Calculated properties

r2SCAN+D3(BJ) predicts that orthorhombic TaWV2S8 (Pmm2, No. 25) (+2.4% biaxial strain in the (010) plane) has a min. optical phonon freq. at Γ (imag. as negative) of 25.99 cm-1.
PBEsol gives tetragonal AgCu2I4 (P-42m, No. 111) (+1.2% biaxial strain in the (001) plane) a strain energy E_s of 0.729 meV per atom and a direction-averaged in-plane stress σ_ip (positive for tension) of 0.335 GPa.
HSE06 predicts that monoclinic La4Ir4NiPd (C2/m, No. 12) has a volume of 21 Å³/atom.
PBEsol predicts that tetragonal PdIn2 (I4/mcm, No. 140) has a D(E) averaged from about 0.4 eV below to about 0.4 eV above E_F of 0.391 states/eV per atom, a direction-averaged Drude plasma frequency of 6.488 eV, an in-plane Drude plasma frequency of 6.885 eV, a Drude plasma energy ħω_p along the c axis of 5.611 eV, a directionally averaged resistivity–mean free path product of 11.28 10⁻¹⁶ Ω m² and a ρλ perpendicular to the c-axis of 10.44 10⁻¹⁶ Ω m².
PBEsol gives tetragonal CaTi2Ir3 (P4/mmm, No. 123) a volume of 16 Å³/atom.
r2SCAN gives cubic Ca4Po3Te (Pm-3m, No. 221) (+2.4% biaxial strain in the (001) plane) (remark: without LO-TO splitting) an ω_max(Γ) of 166 cm-1.
PBEsol gives orthorhombic ordered Mg0.5Cd0.25Zn0.25Se (Amm2, No. 38) an electron effective mass m* of 0.13 m_e.
HSE06 predicts that paramontroseite VO2 (Pnma, No. 62) (+1% biaxial strain in the (001) plane) has a maximum local spin moment of 0.893 μ_B, a strain energy E_s of 1.902 meV per atom and a direction-averaged in-plane stress σ_ip (positive for tension) of 2.937 GPa.
TPSS predicts that orthorhombic B19 TiNi (remark: doubtful: it relaxed to a cell whose proportions differ from the given one's by over 8%) has a ΔH_f of -0.4 eV atom⁻¹. Experimentally, TiNi (phase not stated) has a formation enthalpy of -0.348 eV/atom (298 K).
WC gives tetragonal ordered Rb0.5Na0.5LiSe (P4mm, No. 99) (remark: doubtful) an orientationally averaged effective hole mass (harmonic average) of 0.907 m_e.
r2SCAN predicts that tetragonal Ti2ZnSn (I-4m2, No. 119) has a D(E) averaged from about 0.2 eV below to about 0.2 eV above E_F of 0.637 states/eV per atom, a mean Fermi speed of 2.167 10⁵ m/s, a direction-averaged Drude plasma frequency of 2.214 eV, an in-plane Drude plasma frequency of 2.150 eV, a Drude plasma energy ħω_p along the c axis of 2.337 eV and a directionally averaged resistivity–mean free path product of 25.66 10⁻¹⁶ Ω m².
PBEsol predicts that tetragonal Sr4PBiO (I4mm, No. 107) (remark: without LO-TO splitting) has an ω_max(Γ) of 317 cm-1.
r2SCAN gives orthorhombic MgZn2SSe2 (Imm2, No. 44) a mean phonon thermal conductivity κ_ph at a temperature of 300 K of 12.72 W/mK and a Tr(κ_L)/3 at 300 K with zero isotopic mass variance of 13.29 W/mK.
LDA predicts that β-BeO has an isotropic shear modulus μ (Hill approximation) of 134.3 GPa, an isotropic Young's modulus in the Voigt–Reuss–Hill (VRH) scheme of 334.5 GPa, an elastic constant C11 of 348.3 GPa, an elastic constant C12 of 148.5 GPa and an elastic constant C13 of 126.5 GPa. As measured, BeO (P63mc) has a shear modulus of 165 GPa (293 K, polycrystal average from single-crystal data) and a Young's modulus of 380 GPa (reference value at or below room temperature).
r2SCAN predicts that rhombohedral ordered CdS0.4Se0.6 (R3m, No. 160) (+0.5% biaxial strain in the (0001) plane) has a calculated E_gap of 1.1 eV.
r2SCAN predicts that orthorhombic ordered SnSe0.6Te0.4 (Immm, No. 71) (on the lattice of Pb5Se3Te2) (remark: without LO-TO splitting) has an ω_max(Γ) of 133 cm-1.
PBEsol gives rhombohedral Na2Li2SrP2 (R-3m, No. 166) an isotropic shear modulus μ (Hill approximation) of 29.52 GPa, an isotropic Young's modulus in the Voigt–Reuss–Hill (VRH) scheme of 70.02 GPa, an elastic constant C11 of 87.62 GPa, an elastic constant C12 of 18.23 GPa and an elastic constant C13 of 17.67 GPa.
optB86b-vdW gives trigonal Tl2PbCl6 (P-3m1, No. 164) (remark: doubtful: it relaxed to a cell whose proportions differ from the given one's by over 8%) a ΔH_f of -1.0 eV atom⁻¹.
PBEsol predicts that orthorhombic YRhAuAg (Pmmm, No. 47) has a longitudinal acoustic velocity (polycrystalline average) of 4.247 km/s, a transverse acoustic velocity v_T in polycrystalline form of 2.170 km/s and a Θ_D (elastic) of 278.3 K.
GW (G₀W₀@PBE) gives rhombohedral BaSnO3 (R-3c, No. 167) (on the lattice of PbSnO3) a calculated minimum vertical band gap of 2.970 eV. Measurements on unstrained BaSnO3 (cubic perovskite, Pm-3m) find a smallest direct gap of 3.1 eV (single crystal, optical transmission).
PET-MAD-S 1.6 (machine-learned potential) gives WSe3 (Imma) a largest normal-mode wavenumber at the simulation cell's Brillouin-zone center of 309.7 cm-1.
r2SCAN gives orthorhombic Rb3Br2Cl (Cmcm, No. 63) a volume of 40 Å³/atom.
SevenNet-0 (machine-learned potential) gives monoclinic W2Ta3 (C2/m, No. 12) a volume of 17 Å³/atom.
PBEsol gives tetragonal NiSi (P4/nmm, No. 129) (on the lattice of PdSi) a D(E) averaged from about 0.2 eV below to about 0.2 eV above E_F of 0.398 states/eV per atom and a mean Fermi speed of 5.077 10⁵ m/s.